Task: estimate the r2SCAN+rVV10 result for B-doped wurtzite GaN with B on 16.7% of cation sites ((0001) film at +1% biaxial strain, one quasi-random Ga40B8N48 cell) (remark: not checked against measurements).
Answer: a-axis lattice constant 3.101 Å and c-axis length 4.996 Å

Q: What does HSE06 hybrid DFT give for ZrO2 in the polar orthorhombic Pca2_1 structure with Sc replacing 6.25% of the cations and O vacancies on 1.56% (compensating) and 3.12% (uncompensated) of the O sites (stress-free, one quasi-random Zr30Sc2O61 cell) (remark: not checked against measurements)?
A: The a-axis lattice constant is 5.255 Å, the unit-cell edge b is 5.055 Å and the c-axis length is 5.080 Å.

Task: estimate the RPBE result for θ-tantalum nitride.
Answer: cell parameter a 2.964 Å and unit cell dimension c 2.913 Å
Experiment gives it a = 2.936, c = 2.885 Å (B_h).

Q: What does DFT (PBEsol) give for TiO2 (rutile) ((110) film strained 50% of the way to the lattice of WO2, space group Imma, the ideal rutile cell's axes a ≤ b) (remark: not checked against measurements)?
A: The a-axis lattice constant is 4.681 Å, the cell parameter along the b axis is 4.681 Å, the cell length c is 2.854 Å, the V/Z is 31.26 Å^3 and the greatest deviation of any interaxial angle from 90° is 1.5 degrees.

Task: estimate the HSE06 hybrid DFT result for wurtzite AlN alloyed with Zn and Mo at 12.5% and 4.17% of the cation sites, respectively (stress-free, one quasi-random Al40Zn6Mo2N48 cell) (remark: not checked against measurements).
Answer: a-axis lattice constant 3.144 Å and c-axis length 5.011 Å

Task: estimate the r2SCAN+rVV10 result for sphalerite-type Zn0.67Mg0.33O with Ge occupying 2.08% of the cation sublattice and compensating vacancies occupying 2.08% of it (stress-free, one quasi-random Zn30Mg16GeO48 cell) (remark: not checked against measurements).
Answer: a-axis lattice constant 4.544 Å

Task: estimate the DFT-LDA result for wurtzite AlN with 25% Y on the cation sublattice, the Y atoms occupying only every other basal plane (stress-free, Al36Y12N48 cell) (remark: not checked against measurements).
Answer: a-axis lattice constant 3.258 Å and c-axis length 5.138 Å

Q: What does DFT-LDA give for In-doped wurtzite GaN with In on 16.7% of cation sites ((0001) film at -1% biaxial strain, one quasi-random Ga40In8N48 cell) (remark: not checked against measurements)?
A: The a-axis lattice constant is 3.178 Å and the c-axis length is 5.254 Å.

Q: What does DFT-LDA give for rock-salt MgO with 2 Be for Mg in 16 formula units (one quasi-random cell, (001) film at +2% biaxial strain, space group P1, pseudocubic axes a ≤ b) (remark: not checked against measurements)?
A: The a-axis lattice constant is 4.218 Å, the cell parameter along the b axis is 4.226 Å, the cell length c is 4.086 Å, the V/Z is 18.21 Å^3 and the greatest deviation of any interaxial angle from 90° is 0.6 degrees.

Task: estimate the DFT (PBEsol) result for polar orthorhombic (Pca21) ZrO2 with Ba on 6.25% of the cation sites and compensating vacancies on 3.12% of the O sites ((001) film at -2% biaxial strain, one quasi-random Zr30Ba2O62 cell) (remark: not checked against measurements).
Answer: a-axis lattice constant 5.193 Å, unit-cell edge b 4.948 Å and c-axis length 5.202 Å

Task: estimate the DFT (PBEsol) result for cubic LiAg2Al (No. 225).
Answer: cell parameter a 6.238 Å
As measured, it has a = 6.316 Å (diffraction).

Task: estimate the DFT (PBEsol) result for polar orthorhombic (Pca21) ZrO2 with Gd on 6.25% of the cation sites and Ta on 6.25% of the cation sites (stress-free, one quasi-random Zr28Gd2Ta2O64 cell) (remark: not checked against measurements).
Answer: a-axis lattice constant 5.265 Å, unit-cell edge b 5.065 Å and c-axis length 5.084 Å

Task: estimate the DFT-LDA result for wurtzite GaN with Be on 8.33% of the cation sites and Zr on 8.33% of the cation sites (stress-free, one quasi-random Ga40Be4Zr4N48 cell) (remark: not checked against measurements).
Answer: a-axis lattice constant 3.162 Å and c-axis length 5.113 Å

Q: What does DFT (PBEsol) give for AlB2-type MgB2 (P6/mmm)?
A: The cell parameter a is 3.0636 Å and the unit cell dimension c is 3.4976 Å.
Measurements on it find a = 3.086, c = 3.524 Å (hexagonal AlB2-type, ceramic, X-ray diffraction).

Task: estimate the r2SCAN+rVV10 result for zinc blende GaN with Y on 50% of the cation sites (stress-free, one quasi-random Ga24Y24N48 cell) (remark: not checked against measurements).
Answer: a-axis lattice constant 4.864 Å

Q: What does r2SCAN meta-GGA give for polar orthorhombic (Pca21) HfO2 with Al on 6.25% of the cation sites and Nb on 6.25% of the cation sites ((001) film at 0% biaxial strain, one quasi-random Hf28Al2Nb2O64 cell) (remark: not checked against measurements)?
A: The a-axis lattice constant is 5.257 Å, the unit-cell edge b is 4.991 Å and the c-axis length is 5.037 Å.

Q: What does r2SCAN meta-GGA give for LiNi2Si (Fm-3m)?
A: The cell parameter a is 5.4864 Å.

Q: What does r2SCAN+rVV10 give for polar orthorhombic (Pca21) HfO2 with Sc on 12.5% of the cation sites and compensating vacancies on 3.12% of the O sites ((001) film at +2% biaxial strain, one quasi-random Hf28Sc4O62 cell) (remark: not checked against measurements)?
A: The a-axis lattice constant is 5.309 Å, the unit-cell edge b is 5.130 Å and the c-axis length is 4.998 Å.

Q: What does r2SCAN+rVV10 give for Ga-doped wurtzite Al0.67Sc0.33N with Ga on 8.33% of cation sites (stress-free, one quasi-random Al28Sc16Ga4N48 cell)?
A: The a-axis lattice constant is 3.266 Å and the c-axis length is 5.021 Å.

Task: estimate the r2SCAN meta-GGA result for orthorhombic ZrGa2 (No. 65) (axes a < c < b).
Answer: cell parameter a 3.985 Å, unit-cell edge length b 12.917 Å and unit cell dimension c 4.128 Å
Measurements on it find a = 3.994, b = 12.894, c = 4.123 Å (diffraction, on the paper's own axes).

Q: What does DFT (PBEsol) give for Lu-doped wurtzite GaN with Lu on 8.33% of cation sites ((0001) film at +3% biaxial strain, one quasi-random Ga44Lu4N48 cell) (remark: not checked against measurements)?
A: The a-axis lattice constant is 3.322 Å and the c-axis length is 5.115 Å.

Q: What does DFT-LDA give for polar orthorhombic (Pca21) ZrO2 with 12.5% Ce on the cation sites, the dopants filling adjacent cation planes in turn, normal to the b axis (stress-free, Zr28Ce4O64 cell)?
A: The a-axis lattice constant is 5.237 Å, the unit-cell edge b is 5.070 Å and the c-axis length is 5.094 Å.

Q: What does DFT (PBEsol) give for TiO2 (anatase, 8 f.u.) with Sr on 1 of the Ti sites and F on 2 of the O sites (lowest arrangement found, stress-free, space group P-42m, the ideal anatase cell's axes a ≤ b) (remark: not checked against measurements)?
A: The a-axis lattice constant is 3.788 Å, the cell parameter along the b axis is 3.788 Å, the cell length c is 10.498 Å and the V/Z is 37.66 Å^3.

Q: What does r2SCAN+rVV10 give for layered hexagonal AlN, held flat, with Ge substituted on 12.5% of cation sites and 4.17% of cation sites left vacant for charge compensation (stress-free, one quasi-random Al40Ge6N48 cell) (remark: not checked against measurements)?
A: The a-axis lattice constant is 3.287 Å and the c-axis length is 4.185 Å.